DFT results

Within r²SCAN, a substitutional germanium impurity at the phosphorus site (Ge_P) in InGaPAs in R3m, rhombohedral (sublattice concentration 1/7) is found to have a substitutional energy of 1.82 eV.
HfZrCN in R3m, rhombohedral was studied in PBE, where its cell length a equals 3.268 Å and its lattice constant c equals 16.05 Å.
Within r²SCAN, a neutral oxygen vacancy (V_O) (site 3 of 6) in InGaAl2O6 in Cm, monoclinic (30-atom supercell, elemental reference states) (remark: doubtful: it includes the strain energy of another functional's geometry) is found to have a defect formation enthalpy ΔH_f of 4.37 eV.
Ru2Pt in C2/m, monoclinic was studied in SevenNet-l3i5 (machine-learned potential), where its cell volume per atom equals 14.5 Å^3/atom.
Ru substituting for Ir (next to 2 Ir, 2 Ni and 6 Si) in Ir2PtNiSi4 in Pm (1 in 8) was studied in LDA (remark: doubtful: it includes the strain energy of another functional's geometry), where its substitutional energy equals 0.44 eV.
A substitutional lead impurity at the indium site (Pb_In) (site 3 of 3) in ScIn3O6 in R3, rhombohedral (sublattice concentration 1/12) was studied in LDA, where its net μ_spin per cell equals 0.924 μ_B and its maximum atom-resolved spin moment equals 0.210 μ_B.
Within PBEsol, a (100) surface slab of ThCo2As2 (film thickness ~8 Å, plane indexed on the ordered lattice, Ru replacing the outermost Co atoms) is found to have a magnetic moment per atom of 0.03 μB per atom.
Within SCAN, the (10-10) surface of PbCdS2 in R-3m (6.9 Å film) is found to have a computed E_g (direct) of 1.592 eV.
A neutral nitrogen self-interstitial (N_i) in δ′-niobium nitride in P6_3/mmc, hexagonal (36-atom simulation cell, N-rich chemical potentials) was studied in PBE, where its defect formation enthalpy ΔH_f equals 4.25 eV.
A (110) surface slab of indium phosphide (InP) (≈10-Å-thick layer) was studied in HSE06@PBE, where its computed E_g (direct) equals 1.819 eV.
Within PBE, Ni2GaAs in Pmn2_1, orthorhombic (remark: doubtful) is found to have a D(E_F) of 0.407 states/eV per atom.
Within HSE06, HfTiN2Cl2 in P2_1/m, monoclinic is found to have a computed band gap E_g of 2.14 eV.
alpha-cobalt was studied in SevenNet-0 (machine-learned potential), where its cell volume per atom equals 10.8 Å^3/atom. When it is measured, the volume is 11.08 Å³/atom (diffraction).
Within PBE, a substitutional arsenic impurity at the carbon site (As_C) in Ba2Ag2CS in P-6m2, hexagonal (sublattice concentration 1/4) (remark: doubtful) is found to have a density of states within about 0.4 eV of the Fermi energy of 0.283 states/eV per atom.
Within MS2, neutral antisite gallium on the aluminum sublattice (Ga_Al) (site 2 of 2) in Ga2Al3P3As2 in Imm2, orthorhombic (30-atom supercell, elemental reference states) (remark: doubtful: it includes the strain energy of another functional's geometry) is found to have a defect formation enthalpy ΔH_f of 0.62 eV.
Within optB88-vdW, a (010)-oriented GeSi2N4 surface in P2_1/m, monoclinic (5.9 Å slab) is found to have an electron affinity (EA) of 4.73 eV.
Within PBEsol, a substitutional nitrogen impurity at the oxygen site (N_O) (4-fold site) in ordered Sn0.5Si0.5O2 in P-42_1m, tetragonal (6.25% N doping) is found to have a cell length a of 4.482 Å, a lattice constant c of 5.968 Å, an average distance from the dopant site to its 4 nearest neighbors of 2.065 Å and an atomic volume change ΔΩ/Ω_0 of 0.864 %.
Within PET-MAD-S 1.6 (machine-learned potential), a (11-20)-oriented delta-tungsten mononitride surface in P-6m2, hexagonal (4.3 Å slab) is found to have a surface energy σ of 2.25 J/m2.
IrCo3 in Cmmm, orthorhombic was studied in PBEsol, where its density of states within about 0.4 eV of the Fermi energy equals 1.338 states/eV per atom, its spin polarization near E_F equals -28.11 % and its maximum atom-resolved spin moment equals 1.790 μ_B.
a (110)-oriented CdIn surface in P4/nmm, tetragonal (6.7 Å slab) was studied in PW91, where its surface energy σ equals 0.47 J/m2.
Within optB88-vdW, a substitutional manganese impurity at the molybdenum site (Mn_Mo) in TaMo in Cmmm, orthorhombic (12.5% Mn doping) is found to have a density of states within about 0.4 eV of the Fermi energy of 0.708 states/eV per atom.
a (100)-oriented TiCd surface in P4/nmm, tetragonal (7.2 Å slab) was studied in PBEsol, where its average nearest-neighbour interatomic distance equals 2.748 Å, its film thickness t from the outermost nuclear positions equals 5.884 Å and its shortest interatomic distance d_min equals 2.601 Å.
Within PBEsol, a neutral oxygen vacancy (V_O) (next to 1 Cd and 3 Zn) in ordered Cd0.5Zn0.5O in R3m, rhombohedral (28-atom supercell, elemental reference states) is found to have a defect formation enthalpy ΔH_f of 3.24 eV.
A substitutional iron impurity at the gallium site (Fe_Ga) in gallium arsenide (GaAs) in P3m1, trigonal (sublattice concentration 1/18) was studied in PBEsol0, where its net μ_spin per cell equals 1 μ_B and its maximum atom-resolved spin moment equals 2.194 μ_B.